DFT results

When tetragonal YRh4CuGa2 (#123) is calculated with PET-OMAD-S (machine-learned potential), the modulus of rigidity (Hill average) is 65.05 GPa, the isotropic Young's modulus in the Voigt–Reuss–Hill (VRH) scheme is 173.3 GPa, the elastic stiffness coefficient c11 is 268.1 GPa, the elastic stiffness coefficient c12 is 102.8 GPa, the elastic stiffness coefficient c13 is 144.7 GPa and the elastic stiffness coefficient c33 is 231.6 GPa.
We ran DFT (PBEsol) on monoclinic Si3C2 (#8) (+1.6% (001) biaxial strain, out-of-plane dimension fixed) (remark: without LO-TO splitting) and found that its ω_max(Γ) is 942 cm⁻¹.
When tetragonal YTaAs (#139) is calculated with DFT (r2SCAN), the a-axis length is 3.992 Å, the lattice constant c is 15.36 Å, the density is 9.358 g/cm3, the mean nearest-neighbour distance is 2.832 Å, the shortest bond length from Y to its first coordination sphere is 2.916 Å and the longest Y bond length in the first coordination shell is 3.047 Å.
When rhombohedral GaAlP2 (#160) is calculated with PET-OMAD-S (machine-learned potential), the modulus of rigidity (Hill average) is 39.23 GPa, the isotropic Young's modulus in the Voigt–Reuss–Hill (VRH) scheme is 100.1 GPa, the elastic stiffness coefficient c11 is 132.6 GPa, the elastic stiffness coefficient c12 is 49.16 GPa, the elastic stiffness coefficient c13 is 36.30 GPa and the elastic stiffness coefficient c33 is 161.2 GPa.
When orthorhombic Ba4HfSnO8 (#65) is calculated with DD-r2SCANH, the calculated E_gap is 5.79 eV.
As measured, Cl (Cmce) at ambient pressure has a volume of 29.05 Å³/atom (diffraction). We ran SevenNet-0+D3(BJ) (machine-learned potential) on orthorhombic Cl (#69) (pressure: 2 GPa) (remark: doubtful: it relaxed to a cell whose proportions differ from the given one's by over 8%) and found that its volume is 23.4 Å3/atom.
When hexagonal PtPd3 (#187) is calculated with DFT (r2SCAN), the ρ(300 K) is 20.2 μΩ cm.
When L12 Pt3Ag (Pm-3m) (-1% uniaxial strain along [110]) is calculated with DFT (r2SCAN) (remark: without LO-TO splitting), the ω_max(Γ) is 202 cm⁻¹.